DFT results

CsCuF6 (R-3) was studied in DFT (r2SCAN) (remark: doubtful), where its electron band mass equals 3.80 m_0.

Al4NP2As (Pm) was studied in r2SCANh, where its theoretical band-gap energy equals 0.59 eV.

Within HISS, C14H24Si2 (C2/m) (at 1 GPa) (remark: doubtful) is found to have an electron band mass of 1.97 m_0.

Within DFT (r2SCAN), Pd8Sn2Bi (C2/m) (+1.6% uniaxial strain along [100], other dimensions held) is found to have a ⟨dNN⟩ of 2.695 angstrom, a minimum first-shell distance around Sn of 2.670 angstrom and a longest Sn bond length in the first coordination shell of 2.773 angstrom.

Within DFT-PBEsol, YRh2Zn3 (P6/mmm) is found to have an average DOS within approximately ±0.2 eV of the Fermi level of 0.599 states/eV per atom, a Hill-averaged shear modulus GH of 51.03 GPa, an aggregate Young's modulus Y (VRH) of 135.9 GPa, a C11 of 178.3 GPa, a C12 of 98.66 GPa and a C13 of 106.1 GPa.

CF4 (Cmc21) (at 3 GPa) was studied in r2SCAN+D3(BJ), where its atomic volume equals 10.4 A^3/atom. In the lab, CF4 (C2/c) at ambient pressure shows a volume of 13.32 Å³/atom (diffraction).

C3H5N9 (P-1) was studied in r2SCAN+D3(BJ)-ATM, where its atomic volume equals 9.7 A^3/atom. Experiment gives it a volume of 9.92 Å³/atom (150 K, diffraction).

Within evGW0@r2SCAN, Ba2Bi2O7 (C2/m) is found to have a theoretical minimum direct band gap of 3.467 eV.

Within DFT (r2SCAN), SiGe7 (P-4m2) (at 1.5 GPa) is found to have a harmonic average of the effective mass of holes over crystal directions of 0.094 m_0.

Within DFT (r2SCAN), β-Bi2O3 (-0.5% biaxial strain in the (001) plane) is found to have a (001) out-of-plane strain of 0.213 %.

Within DFT (r2SCAN), MoZnO2 (R-3m) is found to have an atomic volume of 11.7 A^3/atom.

Ta4ZnSnC2 (P-6m2) was studied in PET-OMAD-S (machine-learned potential), where its formation energy per atom equals -0.43 eV per atom.

Within DFT (r2SCAN), Ga6O (R-3m) is found to have an atomic volume of 20.4 A^3/atom.

Ba2Pd6GaAs (R-3m) (-1.5% uniaxial strain along [0001], other dimensions held) was studied in DFT (r2SCAN), where its ΔE vs. the undeformed cell equals 1.800 meV per atom and its uniaxial tensile stress (negative in compression) equals -1.738 GPa.

Within DFT (r2SCAN), Y2Ag2MgGa2 (P1) (P1 order) is found to have an atomic volume of 21.0 A^3/atom.

C2H10N2OTe3W (P21/c) was studied in MN12-SX, where its theoretical band-gap energy equals 1.93 eV.